DFT results

With PET-MAD-S 1.6 (machine-learned potential), we obtain for Mg4TiN4 [P-43m] a bulk modulus B of 130 GPa.
Calculations on Ti2MoAlC2 [P6_3mc] (-1% equibiaxial strain in (11-20)) with DFT-PBE yield a theoretical band gap of 0.00 eV.
Experimentally, unstrained ZnSO4 (Pnma) has a volume of 11.55 Å³/atom (diffraction). Calculations on zinkosite (zinc(II) sulfate) (-0.8% strain applied along the [010] axis) with PET-OMAD-S+D3(BJ) (machine-learned potential) yield an average volume per atom of 11.1 Å³/atom.
With SCAN, we obtain for HfWN2 [P-6m2] (under an applied pressure of 8 GPa) an electronic DOS in a window of about ±0.2 eV centered on the Fermi energy of 0.214 states/eV per atom and a Fermi-surface average of vF of 2.920 10⁵ m/s.
With MACE-MPA-0+D3(BJ) (machine-learned potential), we obtain for fluorite TiO2 [Fm-3m] a ΔE (vs. C2/m phase) of 213.2 meV per atom.
Calculations on Nb2Si3C3Sn2 [P3m1] with rev-vdW-DF2 yield an average volume per atom of 15.5 Å³/atom.
Calculations on TiWC [P3m1] with PET-OMat-S (machine-learned potential) yield a lowest zone-center optical phonon frequency (negative if imaginary) of 184.2 1/cm.
Calculations on Au2VCS [P-6m2] with DFT-PBE yield a theoretical band gap of 0.00 eV.